anticotunnite Li2O, (100) biaxial strain, ε = +3%; HSE; calculated electronic band gap: 6.87 eV; vs experimental value: unstrained Li2O (Fm-3m): band gap 8.0 eV
InS in Pnnm, No. 58, uniaxial ε_[001] = +1.5%, ε⊥ = 0; HSE (remark: doubtful: a control may not isolate what it is meant to, or may not be quite as described); calculated electronic band gap: 2.64 eV; vs experimental value: unstrained InS (orthorhombic, Pnnm): band gap 1.9 eV
Mo2Ni7 in C2/m, No. 12; DFT-LDA; calculated electronic band gap: 0.00 eV
Mg2GaAl3O8 in R3m, No. 160, (10-10) biaxial strain, ε = +1.2%; evGW0@r2SCAN; calculated electronic band gap: 6.58 eV
Ag3PSe4 in Pmn2_1, No. 31; PBEsol0; calculated electronic band gap: 2.02 eV
CoIrAgCu in Pmm2, No. 25; PBEsol+SOC; calculated electronic band gap: 0.00 eV
Cd2SnPbP3As in P1, No. 1, with the lattice vectors of Cd2SnPbP3Sb; r²SCAN; calculated electronic band gap: 0.00 eV
La5OsSe4 in I4/m, No. 87; DFT-LDA; calculated electronic band gap: 0.00 eV
Ba4SbAsBr2 in I-4m2; r²SCAN; calculated electronic band gap: 0.89 eV
CSe2 in Pnma; r2SCAN+D3(BJ); calculated electronic band gap: 2.26 eV
La2SnBr2 in R-3m, No. 166; HSE12; calculated electronic band gap: 0.70 eV
In4Al2Sb3As3 in P-4m2, No. 115, (001) biaxial strain, ε = +2.4%; M08-HX; calculated electronic band gap: 2.47 eV
Pt5Ga3 in Pbam, No. 55; HSE03; calculated electronic band gap: 0.00 eV
TaMo2B2 in P4/mbm, No. 127, (001) biaxial strain, ε = +2.4%; HSE; calculated electronic band gap: 0.00 eV
Au2HgSiSSe3 in Cm, No. 8; HSE; calculated electronic band gap: 1.56 eV
Nb2MoWS10 in P-4m2, No. 115; GGA-PBEsol; calculated electronic band gap: 0.00 eV
alpha-Bi2Se3, uniaxial strain ε = +1% along [11-20]; rev-vdW-DF2 (remark: doubtful: the gap is so narrow that the bands may be crossed or inverted); calculated electronic band gap: 0.14 eV; vs experimental value: unstrained Bi2Se3 (tetradymite, R-3m): band gap 0.27 eV (298 K)
r-BN in R3m, +4.5% shear strain between [1-100] and [11-20]; DD-RSH-CAM; calculated electronic band gap: 6.42 eV; vs experimental value: unstrained BN (3-layer polytype, R3m): optical gap 5.95 eV (8 K, micro-photoluminescence)
NbSi2O6 in P-31m, No. 162, uniaxial strain ε = +1.5% along [0001]; BLYP; calculated electronic band gap: 0.00 eV
Ag2AlGaSSe3 in P1; evGW0@r2SCAN; calculated electronic band gap: 2.26 eV
La2AsN in P4/mmm, +1.2% uniaxial strain along [110]; HSEsol (remark: doubtful: the gap is so narrow that the bands may be crossed or inverted); calculated electronic band gap: 0.09 eV
Pb4O2TeSe in Amm2; HSE; calculated electronic band gap: 0.92 eV
ZnHg2SSe2 in P3m1; HSE12s; calculated electronic band gap: 0.00 eV
Na2Ta2Se3S in P3m1, No. 156, (0001) biaxial strain, ε = -1%; HSE; calculated electronic band gap: 0.94 eV